Within DFT (PBEsol), TiMoCo2Si2 (Pmc21) is found to have an a of 3.598 Å, a unit cell dimension b of 6.876 Å, a cell parameter along the c axis of 6.036 Å, a calculated density of 7.070 g/cc, an average nearest-neighbor distance of 2.350 Å and a smallest first-neighbour distance of molybdenum of 2.532 Å.
Within DFT (PBEsol), GeSiO<sub>4</sub> (Cmmm) (-2% uniaxial strain along [100]) is found to have an a of 5.941 Å, a unit cell dimension b of 6.118 Å, a cell parameter along the c axis of 2.806 Å, a calculated density of 5.364 g/cc, an average nearest-neighbor distance of 1.792 Å and a smallest first-neighbour distance of silicon of 1.761 Å.
Within PBE+D3(BJ), the tin platinum sulfide SnPt<sub>2</sub>S<sub>6</sub> (P-3m1) (+2% biaxial strain in the (0001) plane) is found to have an a of 3.673 Å, a cell parameter along the c axis of 14.86 Å, a calculated density of 6.704 g/cc, an average nearest-neighbor distance of 2.471 Å, a smallest first-neighbour distance of tin of 2.584 Å and a maximum distance from Sn to its first-shell neighbors of 2.584 Å.
When Pb2Bi2Se5 (P-3m1) is measured, a = 4.22, c = 16.42 Å (Pb2Bi2Se5 type). Pb2Bi2Se5 (P-3m1) was studied in rev-vdW-DF2, where its a equals 4.247 Å, its cell parameter along the c axis equals 16.78 Å, its calculated density equals 7.777 g/cc and its average nearest-neighbor distance equals 2.982 Å.
Within DFT (PBE), TaV2MoCN3 (P3m1) is found to have an a of 2.849 Å, a cell parameter along the c axis of 11.09 Å, a calculated density of 9.219 g/cc, an average nearest-neighbor distance of 2.119 Å, a smallest first-neighbour distance of molybdenum of 2.169 Å and a maximum distance from Mo to its first-shell neighbors of 2.201 Å.
the barium zirconium titanium oxide Ba<sub>2</sub>ZrTiO<sub>6</sub> (Fm-3m) was studied in DFT (PBEsol), where its a equals 8.166 Å, its calculated density equals 6.217 g/cc and its average nearest-neighbor distance equals 2.175 Å.
NiZn<sub>3</sub>Ge<sub>2</sub>O<sub>8</sub> (Pmc2<sub>1</sub>) was studied in PBE+U, where its a equals 6.131 Å, its unit cell dimension b equals 5.001 Å and its cell parameter along the c axis equals 10.47 Å.
the strontium zirconium ruthenium oxide Sr<sub>2</sub>ZrRuO<sub>6</sub> (P4/mmm) was studied in DFT (PBE), where its a equals 4.083 Å, its cell parameter along the c axis equals 8.132 Å, its calculated density equals 5.679 g/cc and its average nearest-neighbor distance equals 2.176 Å.
Within DFT (PBEsol), In<sub>2</sub>TeS (Fmmm) (at 4 GPa) is found to have an a of 6.847 Å, a unit cell dimension b of 10.81 Å, a cell parameter along the c axis of 10.67 Å, a calculated density of 6.551 g/cc, an average nearest-neighbor distance of 2.760 Å and a smallest first-neighbour distance of tellurium of 2.797 Å.
Ga<sub>4</sub>SeS<sub>3</sub> (P3m1) (-0.8% biaxial strain in the (0001) plane) was studied in PBE+D3(BJ), where its a equals 3.620 Å, its cell parameter along the c axis equals 15.64 Å, its calculated density equals 4.247 g/cc, its average nearest-neighbor distance equals 2.379 Å, its smallest first-neighbour distance of gallium equals 2.358 Å and its maximum distance from Ga to its first-shell neighbors equals 2.456 Å.
Al<sub>2</sub>PBr (P-6m2) was studied in rev-vdW-DF2, where its a equals 3.812 Å, its cell parameter along the c axis equals 16.45 Å, its calculated density equals 2.645 g/cc, its average nearest-neighbor distance equals 2.420 Å, its smallest first-neighbour distance of bromine equals 2.356 Å and its maximum distance from Br to its first-shell neighbors equals 2.356 Å.
Within DFT (PBEsol), intermetallic In<sub>5</sub>Sn (C2/m) is found to have an a of 16.70 Å, a unit cell dimension b of 3.423 Å, a cell parameter along the c axis of 5.584 Å, a calculated density of 7.441 g/cc, an average nearest-neighbor distance of 3.263 Å and a β (conventional cell) of 104.4 °.
Within PBE+D3(BJ), Hf<sub>2</sub>S<sub>3</sub>Se (P3m1) (+1.5% biaxial strain in the (0001) plane) is found to have an a of 3.687 Å, a cell parameter along the c axis of 11.59 Å, a calculated density of 6.478 g/cc, an average nearest-neighbor distance of 2.574 Å, a smallest first-neighbour distance of sulfur of 2.544 Å and a maximum distance from S to its first-shell neighbors of 2.559 Å.
In the lab, unstrained Ta2O5 (tetragonal (high)) shows a density of 8.5 g/cm³. Within DFT (PBE), Ta2O5 (Cmmm) (+2.25% biaxial strain in the (001) plane) is found to have an a of 3.958 Å, a unit cell dimension b of 13.44 Å, a cell parameter along the c axis of 3.882 Å, a calculated density of 7.105 g/cc, an average nearest-neighbor distance of 1.974 Å and a smallest first-neighbour distance of oxygen of 1.941 Å.
In experiments on Ca3Mn2O7 (Cmc21), a = 19.418, b = 5.242, c = 5.235 Å (298 K, diffraction, on the paper's own axes). Within DFT (r2SCAN), the calcium manganese oxide Ca<sub>3</sub>Mn<sub>2</sub>O<sub>7</sub> (Cmc2<sub>1</sub>) (+1.5% uniaxial strain along [001]) is found to have an a of 19.31 Å, a unit cell dimension b of 5.225 Å, a cell parameter along the c axis of 5.332 Å, a calculated density of 4.224 g/cc, an average nearest-neighbor distance of 1.999 Å and a smallest first-neighbour distance of manganese of 1.890 Å.
the manganese rhodium platinum boride Mn<sub>3</sub>Rh<sub>6</sub>Pt<sub>3</sub>B<sub>5</sub> (P-62m) was studied in DFT (PBE), where its a equals 9.013 Å and its cell parameter along the c axis equals 2.966 Å.
Within DFT (PBE), Fe6SmS8 (R-3) is found to have an a of 8.659 Å and a cell parameter along the c axis of 10.88 Å.
Within DFT (PBEsol), the indium aluminum nitride InAlN<sub>2</sub> (P3m1) (+0.75% uniaxial strain along [1-100]) is found to have an a of 3.321 Å, a cell parameter along the c axis of 5.434 Å, a calculated density of 5.462 g/cc, an average nearest-neighbor distance of 1.953 Å, a smallest first-neighbour distance of aluminum of 1.868 Å and a maximum distance from Al to its first-shell neighbors of 1.993 Å.
Within DFT (r2SCAN), an atomically thin sheet of tantalum molybdenum selenide TaMoSe<sub>4</sub> is found to have an a of 3.408 Å, a unit cell dimension b of 5.912 Å, an average nearest-neighbor distance of 2.557 Å, a vertical height h between the lowest and highest atoms of 3.326 Å, a smallest first-neighbour distance of selenium of 2.554 Å and a maximum distance from Se to its first-shell neighbors of 2.593 Å.
the tungsten molybdenum telluride WMoTe<sub>4</sub> (P-6m2) (+1.6% uniaxial strain along [1-100]) was studied in rVV10, where its a equals 3.638 Å, its cell parameter along the c axis equals 14.19 Å, its calculated density equals 8.147 g/cc, its average nearest-neighbor distance equals 2.767 Å, its smallest first-neighbour distance of tungsten equals 2.769 Å and its maximum distance from W to its first-shell neighbors equals 2.781 Å.
W2ZrS6 (P3m1) (-1% biaxial strain in the (0001) plane) was studied in PBE+D3(BJ), where its a equals 3.238 Å, its cell parameter along the c axis equals 17.99 Å, its calculated density equals 6.620 g/cc, its average nearest-neighbor distance equals 2.450 Å, its smallest first-neighbour distance of tungsten equals 2.422 Å and its maximum distance from W to its first-shell neighbors equals 2.425 Å.
Within DFT (PBEsol), Cu<sub>3</sub>TaSe<sub>3</sub>S (R3m) is found to have an a of 7.793 Å, a cell parameter along the c axis of 9.801 Å, a calculated density of 6.191 g/cc, an average nearest-neighbor distance of 2.355 Å, a smallest first-neighbour distance of sulfur of 2.303 Å and a maximum distance from S to its first-shell neighbors of 2.311 Å.
As measured, LuCu5 (F-43m) has a = 6.97 Å (powder). LuCu5 (F-43m) was studied in DFT (PBEsol), where its a equals 6.892 Å, its calculated density equals 9.998 g/cc, its average nearest-neighbor distance equals 2.566 Å, its smallest first-neighbour distance of copper equals 2.420 Å and its maximum distance from Cu to its first-shell neighbors equals 2.984 Å.
In the lab, unstrained Ni2Ge (B8_1, P63/mmc) shows a = 3.934, c = 5.056 Å. Within DFT (PBEsol), Ni<sub>2</sub>Ge (dinickel germanide) (P6<sub>3</sub>/mmc) (+3% uniaxial strain along [0001]) is found to have an a of 3.951 Å, a cell parameter along the c axis of 5.167 Å, a calculated density of 9.035 g/cc, an average nearest-neighbor distance of 2.382 Å, a smallest first-neighbour distance of nickel of 2.281 Å and a maximum distance from Ni to its first-shell neighbors of 2.621 Å.
In experiments on unstrained Sr3P2O8 (trigonal, R-3m), the density is 4.53 g/cm³. In experiments on unstrained Sr3P2O8 (R-3m), a = 5.39, c = 19.785 Å (diffraction). Within DFT-LDA, palmierite-type Sr<sub>3</sub>P<sub>2</sub>O<sub>8</sub> (+0.8% biaxial strain in the (0001) plane) is found to have an a of 5.349 Å, a cell parameter along the c axis of 19.42 Å, a calculated density of 4.688 g/cc, an average nearest-neighbor distance of 1.749 Å, a smallest first-neighbour distance of strontium of 2.384 Å and a maximum distance from Sr to its first-shell neighbors of 2.729 Å.
the titanium niobium oxide TiNbO<sub>4</sub> (Cmmm) was studied in DFT (PBEsol), where its a equals 6.623 Å, its unit cell dimension b equals 6.760 Å, its cell parameter along the c axis equals 2.954 Å, its calculated density equals 5.142 g/cc, its average nearest-neighbor distance equals 1.982 Å and its smallest first-neighbour distance of titanium equals 1.968 Å.
Ca2TaSnO6 (P4/mmm) (at 2.5 GPa) was studied in DFT-LDA, where its a equals 5.613 Å, its cell parameter along the c axis equals 3.957 Å, its calculated density equals 6.337 g/cc, its average nearest-neighbor distance equals 2.143 Å, its smallest first-neighbour distance of tantalum equals 1.977 Å and its maximum distance from Ta to its first-shell neighbors equals 1.979 Å.
Ru<sub>2</sub>Cl<sub>3</sub>Br<sub>3</sub> (Amm2) (+1.6% biaxial strain in the (001) plane) was studied in rVV10, where its a equals 5.906 Å, its unit cell dimension b equals 10.98 Å, its cell parameter along the c axis equals 6.193 Å, its calculated density equals 4.534 g/cc, its average nearest-neighbor distance equals 2.456 Å and its smallest first-neighbour distance of ruthenium equals 2.415 Å.
the titanium niobium tantalum carbide Ti<sub>2</sub>NbTa<sub>2</sub>C<sub>5</sub> (R3m) (-3% uniaxial strain along [0001]) was studied in DFT (PBEsol), where its a equals 3.131 Å, its cell parameter along the c axis equals 36.79 Å, its calculated density equals 9.737 g/cc, its average nearest-neighbor distance equals 2.177 Å, its smallest first-neighbour distance of titanium equals 2.159 Å and its maximum distance from Ti to its first-shell neighbors equals 2.170 Å.
Within DFT-LDA, LiLaSb<sub>2</sub>O<sub>7</sub> (I-4m2) (-1.5% biaxial strain in the (001) plane) is found to have an a of 3.816 Å, a cell parameter along the c axis of 19.79 Å, a calculated density of 5.779 g/cc, an average nearest-neighbor distance of 2.021 Å, a smallest first-neighbour distance of lanthanum of 2.557 Å and a maximum distance from La to its first-shell neighbors of 2.698 Å.
GeSi<sub>2</sub>O<sub>6</sub> (C2) (+1.2% biaxial strain in the (010) plane) was studied in DFT (PBE), where its a equals 8.908 Å, its unit cell dimension b equals 4.981 Å, its cell parameter along the c axis equals 5.653 Å, its calculated density equals 2.977 g/cc, its average nearest-neighbor distance equals 1.657 Å and its smallest first-neighbour distance of silicon equals 1.638 Å.
the scandium indium nitride Sc<sub>5</sub>InN<sub>6</sub> (P2/m) (+1% uniaxial strain along [010]) was studied in DFT (PBE), where its a equals 5.554 Å, its unit cell dimension b equals 3.251 Å, its cell parameter along the c axis equals 7.850 Å, its calculated density equals 4.963 g/cc, its average nearest-neighbor distance equals 2.246 Å and its smallest first-neighbour distance of nitrogen equals 2.208 Å.